Simulation summary

At the WC level, Cu4FeS4 (I-42m, #121) (pressurized to 4.5 GPa) shows a net magnetic moment μ of 0.44 μB per atom.

According to r2SCAN meta-GGA, zinc-blende cadmium(II) selenide (F-43m, #216) has a cell volume per atom of 28.8 Å^3/atom. Experiment gives CdSe (P63mc) a volume of 28.05 Å³/atom (diffraction).

According to r2SCAN meta-GGA, ZrCu2Cd (Fm-3m) has a ρ of 8.575 g/cm3, a mean nearest-neighbor separation of 2.750 angstrom, an a-axis length of 6.351 angstrom and a mean distance d_avg of the 8 nearest atoms from the Cd site of 2.750 angstrom.

According to HSEsol, ZnAgCaSi2 (I-4m2, #119) (biaxial ε_∥ = +3%, (001) plane) has a D(E) averaged from about 0.2 eV below to about 0.2 eV above E_F of 0.167 states/eV per atom and a direction-averaged in-plane stress σ_ip (positive for tension) of 4.255 GPa.